Calculated properties

compound	symmetry	case	method	remark	calculated E$_{gap}$ [eV]	experiment
Sc$_{3}$AlN$_{4}$	No. 123	-	DFT (r2SCAN)	-	0.47	-
Pt4SSe4Te3	Cm	+3.6% biaxial strain in the (001) plane	r2SCAN+D3(BJ)	-	0.00	-
GaAl$_{2}$N$_{2}$As	No. 44	-	DFT (PBE)	-	0.00	-
Ru$_{3}$SiGe$_{4}$	No. 156	-	SCAN	-	0.00	-
aluminum indium gallium arsenide AlInGa₂As₄	P4̄m2	under uniaxial strain of -0.75% in the [110] direction	HSE06@PBE	-	1.07	-
AlSb	F-43m	-2.4% uniaxial strain along [110]	hybrid DFT (HSE06)	-	1.64	unstrained AlSb (F-43m): band gap 1.68 eV (27 K)
In$_{2}$Al$_{2}$N$_{3}$P	No. 25	+3% [100] uniaxial strain	DFT-LDA	-	0.00	-
ZrNbN$_{2}$	No. 187	(0001) in-plane biaxial strain of -1%	DFT (r2SCAN)	-	0.00	-
hexagonal InGaO3	P63/mmc	-3% biaxial strain in the (11-20) plane	DFT-LDA	-	1.85	unstrained InGaO3 (β-Ga2O3 type, C2/m): band gap 3.3 eV (approximate)
Ba$_{2}$SrHf$_{3}$O$_{9}$	No. 164	-	DFT (r2SCAN)	-	4.13	-
cubic BaTiO$_{3}$	-	(001) in-plane biaxial strain of -1%	B3LYP	-	3.32	unstrained BaTiO3 (Pm-3m): band gap 3.41 eV (thermal gap from high-temperature equilibrium conductivity (above 600 C), conductivity minimum vs PO2)
Gd2Pd2Pb	P4/mbm	-	LDA (VWN)	-	0.00	-
Cu2ZnSnSe4	I-42m	+1.6% biaxial strain in the (001) plane	DFT-LDA	-	0.00	unstrained Cu2ZnSnSe4 (tetragonal (kesterite or stannite), I-4): band gap 0.95 eV (300 K, spectroscopic ellipsometry)
CuGaSe$_{2}$	No. 31	-	DFT-LDA	-	0.00	CuGaSe2 (chalcopyrite, I-42d): band gap 1.67 eV
NaFeSn$_{2}$O$_{6}$	No. 15	(001) in-plane biaxial strain of +0.8%	DFT (PBEsol)	not the ground state	0.45	-
Cd$_{5}$Se$_{4}$Te	No. 119	in the Hg$_{5}$Se$_{4}$Te lattice	DFT (PBE)	-	0.42	CdSe0.8Te0.2 (alloy, P63mc): band gap 1.56 eV (film, optical absorption)